DFT results

r²SCAN predicts that tetragonal La12AlSn3 (space group P4/mmm) has a cell length a of 5.030 angstrom, a c lattice constant of 20.15 angstrom, a ρ of 6.677 g/cm3 and an average nearest-neighbor distance of 3.547 angstrom. r²SCAN gives orthorhombic ordered Sn0.4Ge0.3Si0.3 (space group Imm2) (biaxially strained by -4.5% in the (001) plane) a cell length a of 4.008 angstrom, a b of 4.029 angstrom, a c lattice constant of 31.04 angstrom, a ρ of 5.147 g/cm3, an average nearest-neighbor distance of 2.500 angstrom and a shortest center-to-vertex distance in the Si coordination polyhedron of 2.387 angstrom. r²SCAN predicts that trigonal In4NP2Sb (space group P3m1) (P3m1 chemical order, 40% hetero-pairs) has a cell length a of 4.106 angstrom, a c lattice constant of 13.75 angstrom, a ρ of 5.433 g/cm3 and an average nearest-neighbor distance of 2.443 angstrom. HSE06+D3 gives triclinic C14H14N4O4 (space group P-1) (biaxially strained by +3% in the (100) plane) a cell length a of 4.527 angstrom, a b of 9.007 angstrom, a c lattice constant of 9.220 angstrom, a ρ of 1.443 g/cm3, an average nearest-neighbor distance of 1.134 angstrom and a shortest center-to-vertex distance in the N coordination polyhedron of 1.246 angstrom. HSE06 predicts that rhombohedral NiAg2Mn2O6 (space group R3) (2 GPa) has a cell length a of 4.990 angstrom, a c lattice constant of 17.36 angstrom, a ρ of 6.391 g/cm3, an average nearest-neighbor distance of 2.019 angstrom, a shortest center-to-vertex distance in the O coordination polyhedron of 1.891 angstrom and a longest center-to-vertex distance in the O coordination polyhedron of 2.048 angstrom. Measurements on unstrained TeI4 (tetragonal, I41/amd) find a = 16.12, c = 11.2 Å (X-ray diffraction) and a density of 5.7 g/cm³. r2SCAN+D3(BJ) gives ε-tellurium tetraiodide (+0.75% [001] uniaxial strain) a cell length a of 16.95 angstrom, a c lattice constant of 11.94 angstrom, a ρ of 4.919 g/cm3, an average nearest-neighbor distance of 2.870 angstrom, a shortest center-to-vertex distance in the Te coordination polyhedron of 2.774 angstrom and a longest center-to-vertex distance in the Te coordination polyhedron of 2.788 angstrom. PBEsol gives CmPd3 (space group Pm-3m) a cell length a of 4.089 angstrom, a ρ of 13.76 g/cm3, an average nearest-neighbor distance of 2.891 angstrom, a shortest center-to-vertex distance in the Pd coordination polyhedron of 2.891 angstrom and a longest center-to-vertex distance in the Pd coordination polyhedron of 2.891 angstrom. r²SCAN gives rhombohedral Zn6S5Te (space group R3) a cell length a of 6.735 angstrom, a c lattice constant of 19.16 angstrom, a ρ of 4.502 g/cm3 and an average nearest-neighbor distance of 2.360 angstrom. As measured, SrHfO3 (orthorhombic perovskite, Pnma) has a density of 7.6 g/cm³. r²SCAN gives orthorhombic SrHfO3 (strontium hafnate) (space group Cmcm) a cell length a of 8.115 angstrom, a b of 8.215 angstrom, a c lattice constant of 8.156 angstrom, a ρ of 7.674 g/cm3 and an average nearest-neighbor distance of 2.180 angstrom. Measurements on C3H6N6O5 (P21/c) find a = 10.165, b = 7.812, c = 9.959 Å (173 K, X-ray diffraction, on the paper's own axes). r2SCAN+D3(BJ) predicts that monoclinic C3H6N6O5 (space group P21/c) (3 GPa) has a cell length a of 9.753 angstrom, a b of 7.258 angstrom, a c lattice constant of 9.878 angstrom, a ρ of 2.019 g/cm3, an average nearest-neighbor distance of 1.177 angstrom and a shortest center-to-vertex distance in the N coordination polyhedron of 1.009 angstrom. r²SCAN predicts that cubic BaAlBr6 (space group Fm-3m) (3 GPa) has a cell length a of 10.88 angstrom, a ρ of 3.321 g/cm3, an average nearest-neighbor distance of 2.495 angstrom, a shortest center-to-vertex distance in the Br coordination polyhedron of 2.420 angstrom, a longest center-to-vertex distance in the Br coordination polyhedron of 2.420 angstrom and a ΔV/V_0 of -11.14 %. r²SCAN gives orthorhombic Ti5NbCo6 (space group Immm) a cell length a of 4.045 angstrom, a b of 6.532 angstrom, a c lattice constant of 11.74 angstrom, a ρ of 7.345 g/cm3 and an average nearest-neighbor distance of 2.496 angstrom. r²SCAN gives monoclinic Y2Co2CIn2 (space group C2/m) (2.5 GPa) a cell length a of 11.20 angstrom, a b of 3.879 angstrom, a c lattice constant of 7.342 angstrom, a ρ of 7.005 g/cm3, an average nearest-neighbor distance of 2.204 angstrom and a shortest center-to-vertex distance in the Co coordination polyhedron of 1.753 angstrom. r²SCAN predicts that monoclinic Ag5Cu3 (space group P2/m) (biaxially strained by +1.6% in the (001) plane) has a cell length a of 7.049 angstrom, a b of 2.870 angstrom, a c lattice constant of 7.033 angstrom, a ρ of 9.905 g/cm3, an average nearest-neighbor distance of 2.612 angstrom and a shortest center-to-vertex distance in the Cu coordination polyhedron of 2.468 angstrom. Experimentally, TiSe2 (hexagonal, P-3m1) has a density of 5.26 g/cm³. r2SCAN+D3(BJ) gives rhombohedral TiSe2 (titanium diselenide) (space group R-3m) a cell length a of 3.535 angstrom, a c lattice constant of 19.88 angstrom, a ρ of 4.767 g/cm3, an average nearest-neighbor distance of 2.546 angstrom, a shortest center-to-vertex distance in the Se coordination polyhedron of 2.546 angstrom and a longest center-to-vertex distance in the Se coordination polyhedron of 2.546 angstrom. r²SCAN predicts that monoclinic Ni3AuSn2Sb (space group Cm) (biaxially strained by +2% in the (001) plane) has a cell length a of 12.25 angstrom, a b of 4.123 angstrom, a c lattice constant of 5.188 angstrom, a ρ of 9.805 g/cm3, an average nearest-neighbor distance of 2.575 angstrom and a shortest center-to-vertex distance in the Au coordination polyhedron of 2.596 angstrom.